## CsCuZrSe3 [#63]
r²SCAN results
electronic dielectric constant: 8.49

## gamma-KNO3
r²SCAN results
electronic dielectric constant: 2.17
minimum optical phonon frequency at q = 0: 122 cm-1
maximum zone-center phonon frequency with LO-TO splitting: 1465 cm-1
average frequency of the IR-active modes: 150 cm-1

## OsTeS [#198]
r²SCAN results
electronic dielectric constant: 15.31
minimum optical phonon frequency at q = 0: 112 cm-1
maximum zone-center phonon frequency with LO-TO splitting: 355 cm-1

## nepheline (NaAlSiO4) [#173]
r²SCAN results
electronic dielectric constant: 2.45

## Na3MoO4Cl [#215]
r²SCAN results
electronic dielectric constant: 2.57
wavenumber of the softest optical phonon: -15 cm-1
maximum zone-center phonon frequency with LO-TO splitting: 912 cm-1

## ZrNI [#9]
r²SCAN results
electronic dielectric constant: 5.81

## AgScS2 [#160]
r²SCAN results
electronic dielectric constant: 7.53

## Rb2LiScF6 [#123]
r²SCAN results
electronic dielectric constant: 2.22
minimum optical phonon frequency at q = 0: 46 cm-1
maximum zone-center phonon frequency with LO-TO splitting: 579 cm-1
average frequency of the IR-active modes: 64 cm-1

## Cd(HCO2)2 [#44]
r²SCAN results
electronic dielectric constant: 2.55
minimum optical phonon frequency at q = 0: -113 cm-1
maximum zone-center phonon frequency with LO-TO splitting: 3003 cm-1

## Cs2W2O7 [#64]
r²SCAN results
electronic dielectric constant: 2.95
minimum optical phonon frequency at q = 0: -38 cm-1
maximum zone-center phonon frequency with LO-TO splitting: 979 cm-1

## CsTa(PO4)2 [#12]
r²SCAN results
electronic dielectric constant: 2.79
wavenumber of the softest optical phonon: 34 cm-1
maximum zone-center phonon frequency with LO-TO splitting: 1291 cm-1
maximum refractive index n over all polarization directions: 1.70
max. principal BEC of Ta: 7.45 e

## spinel MgIn2S4
r²SCAN results
electronic dielectric constant: 5.61
minimum optical phonon frequency at q = 0: 56 cm-1
maximum zone-center phonon frequency with LO-TO splitting: 375 cm-1
average frequency of the IR-active modes: 225 cm-1

## Ca2TiO4 [Pbca]
r²SCAN results
electronic dielectric constant: 4.56
minimum optical phonon frequency at q = 0: 93 cm-1
maximum zone-center phonon frequency with LO-TO splitting: 813 cm-1
average frequency of the IR-active modes: 140 cm-1

## AlSb2S4Cl [#12]
r²SCAN results
electronic dielectric constant: 8.12

## HgWO4 [#15]
r²SCAN results
electronic dielectric constant: 4.76

## RbBr3 [#166]
r²SCAN results
electronic dielectric constant: 3.73

## SbSeI [#156]
r²SCAN results
electronic dielectric constant: 10.12
minimum optical phonon frequency at q = 0: 64 cm-1
maximum zone-center phonon frequency with LO-TO splitting: 199 cm-1
average frequency of the IR-active modes: 69 cm-1

## cubic perovskite LiBaF3
r²SCAN results
electronic dielectric constant: 2.52

## cubic CsSnBr3 [#221]
r²SCAN results
electronic dielectric constant: 6.82

## Ba2TiO4 [#63]
r²SCAN results
electronic dielectric constant: 4.63
minimum optical phonon frequency at q = 0: 49 cm-1
maximum zone-center phonon frequency with LO-TO splitting: 624 cm-1
average frequency of the IR-active modes: 164 cm-1

## LiCl [Pm-3m]
r²SCAN results
electronic dielectric constant: 2.93
experiment: LiCl (Fm-3m): electronic permittivity 2.78

## Th2Si(P2O7)3 [#4]
r²SCAN results
electronic dielectric constant: 2.72
minimum optical phonon frequency at q = 0: 35 cm-1
maximum zone-center phonon frequency with LO-TO splitting: 1286 cm-1

## LiMgZn3P3 [#8]
r²SCAN results
electronic dielectric constant: 9.09

## PbGe2Br3Cl3 [#1]
r²SCAN results
electronic dielectric constant: 4.41